[r²SCAN+D3(BJ)] Li5CuO4 (100) surface (space group No. 2), 6.6 Å thick layer: electron affinity = 2.84 eV
[DFT-HSE06] Co3Cu (11-20) surface (space group No. 166), 6.1 Å thick layer (remark: doubtful: the cells may be in different spin or electronic states, so their differences needn't come from the stated change): density of states within about 0.2 eV of the Fermi level = 0.209 states/eV per atom, spin polarisation near the Fermi level = 7.86 %, largest spin moment on one atom = 2.219 μB
[rVV10] KOsOBr4 (space group No. 12), ultrathin sheet, 1-layer: cleavage energy = 0.31 J/m²
[DFT-PBEsol] Mg3Cd3Zn2Se8 (space group No. 81), Hg_{Cd} center (site 2 of 2), 1 out of 6: theoretical widest gap near the Fermi level = 1.233 eV, theoretical gap between filled and empty levels = 1.233 eV
[DFT-PBEsol] Sr3Al3Ge2SbO14 (space group No. 150), Na_{Sr} center, 1 out of 6: substitution energy = 5.45 eV
[rVV10] HfSn2S2Te3Se (space group No. 1): bulk modulus = 27 GPa
[HISS] BeZn3Se4 (11-20) surface (space group No. 160), 7.8 Å thick layer: ionization energy = 6.75 eV
[DFT-HSE06] HfTiInAl (space group No. 99), neutral V_{In} center, vs. pure elements, 32 atoms/cell (remark: doubtful: it includes the strain energy of another functional's geometry): formation energy = 2.40 eV
[DFT-HSE06] Y2SiS (space group I41/amd), (110) surface, 9.9 Å film: density of states within about 0.2 eV of the Fermi level = 0.310 states/eV per atom
[DFT-PBEsol] CeAl (space group No. 63): lattice constant a = 9.340 Å, lattice constant b = 7.318 Å, lattice constant c = 5.212 Å, density = 6.231 g/cm³, mean distance to the nearest neighbour = 2.830 Å, shortest distance between two atoms = 2.606 Å; vs measured: a = 9.29, b = 7.684, c = 5.737 Å (powder X-ray diffraction, on the paper's own axes), density 5.43 g/cm³ (AlCe type, from lattice constants)
[DFT-r2SCAN] Ir2In5, (001) film, about 11 Å thick, with Zn for the outermost In: density of states within about 0.2 eV of the Fermi level = 0.317 states/eV per atom
[DFT-r2SCAN] stannite copper cadmium tin sulfide, Tl_{Cd} center, 1 out of 4: theoretical gap between filled and empty levels = 0.000 eV
[r²SCAN+rVV10] CuMoO4 (space group Cmcm), (110) surface, 9.6 Å film (remark: doubtful: differences from other cells or methods may come from unequal k-meshes, smearings or other settings): largest spin moment on one atom = 0.364 μB
[SCAN+rVV10] CaInN, thin (100)-oriented layer, approximately 11 Å thick, indexed in the ordered unit cell, with Tl on the outermost In sites: density of states within about 0.2 eV of the Fermi level = 0.172 states/eV per atom
[r²SCAN+SOC] Ti2Bi (100) surface (space group No. 139), 4.1 Å thick layer (remark: doubtful: the cells may differ in a second way, such as a distortion that only some of them made, so their differences needn't come from the stated change): work function = 3.84 eV
[DFT-HSE06] Y3Ni2AuIn3 (10-10) surface (space group No. 189), 19.5 Å thick layer (remark: doubtful: it includes the strain energy of another functional's geometry): surface energy = 1.37 J/m²